Computed values

Compound & Space group & System & Theory & Remark & Result & expt. \\
\hline
BaLu2O4 & #63 & - & DFT-r2SCAN & - & bulk modulus K 133 GPa & - \\
Cu2CdSiTe3Se & #8 & (010) surface & the study of adsorption in HSE06+D4 (starting from r2SCAN+rVV10's structures) & at this coverage & hydrogen adsorption energy E_ads at the HSE06-D4 level 0.53 eV & - \\
Mg2Hg3Se5 & #119 & - & r2SCAN+rVV10 & - & net spin moment 0.00 μB/atom & - \\
(NO2)AsF6 & #12 & - & DFT-HSE06 & - & computed min. direct gap 6.01 eV & - \\
SrCo2F6 & P-31m & - & r2SCANh & - & electronic band gap (r2SCANh hybrid meta-GGA) 3.82 eV; offset of the lowest direct bandgap above the fundamental bandgap with the r2SCANh hybrid functional 0.00 eV & - \\
CaMg3Cr8F48 & #2 & - & r2SCAN+U+rVV10 & - & E_f -2.62 eV per atom & - \\
MoS2 & P-6m2 & - & rev-vdW-DF2 & - & E_f -0.96 eV per atom & MoS2 (P63/mmc): formation enthalpy = -276 kJ/mol, or -0.952 eV per atom \\
Zr4In3C6 & #194 & - & DFT-HSE06 & - & computed E_g 0.00 eV & - \\
hexagonal ZrO & #189 & - & r2SCAN+rVV10 & - & volume 12.8 A^3/atom & ZrO (Fm-3m): volume = 12.33 Å³/atom (diffraction) \\
SrMn2Sb2 & #164 & - & DFT-HSE06 & - & computed E_g 0.87 eV & - \\
MgB2O4 & #15 & - & DFT-HSE06 & - & computed E_g 8.75 eV & - \\
HoTe3 & #63 & - & r2SCAN+D4 & - & Wulff shape elongation 1.02; degree of flatness of the equilibrium particle shape 2.9; Wulff area ratio A_{hkl}/A_total for the dominant form 54 %; area-weighted mean surface energy from the Wulff construction 0.30 J m⁻²; energy of formation for a particle 5 nanometres in size -0.964 eV per atom; Wadell sphericity of the Wulff polyhedron 0.78 & - \\
ScAgAl5 & #123 & (112) surface & DFT-r2SCAN & - & surface energy 0.92 J m⁻² & - \\
Sc10As3Se3 & #189 & - & DFT-r2SCAN & - & crystal density 4.90 g/cm³; formation energy ΔE_cp relative to the most competing phases 105 meV/atom; cohesion energy 4.75 eV per atom; total DOS at the Fermi energy 0.47 per eV per atom & - \\
Mg3Cd8Zn4SnTe16 & #82 & - & HSEsol & - & net spin moment 0.00 μB/atom & - \\
Ba3Ti2O7 & #42 & - & DFT-HSE06 & - & computed min. direct gap 4.06 eV & - \\
Ag2SiTe3 & Imm2 & (112) surface & r2SCAN+rVV10 & - & surface energy 0.35 J m⁻² & - \\
Sr4Cu2O7 & #14 & - & DFT-r2SCAN & - & net spin moment 0.00 μB/atom & - \\
TlVO3 & #57 & (120) surface & r2SCAN+rVV10 & - & ionization energy 7.34 eV & - \\
Sr2MnSbO6 & #87 & - & r2SCAN+U & - & crystal density 5.95 g/cm³ & - \\
Sc2GeTe4 & Fd-3m & - & r2SCAN+rVV10 & - & net spin moment 0.00 μB/atom & - \\
V4C3H & #166 & - & DFT-r2SCAN & - & E_f -0.57 eV per atom & - \\
Tc4FeGe3 & #162 & - & DFT-r2SCAN & - & bulk modulus K 217 GPa & - \\
BaPd3Cu2 & #191 & - & DFT-r2SCAN & - & crystal density 8.91 g/cm³; formation energy ΔE_cp relative to the most competing phases -2 meV/atom; cohesion energy 4.07 eV per atom; total DOS at the Fermi energy 0.31 per eV per atom & - \\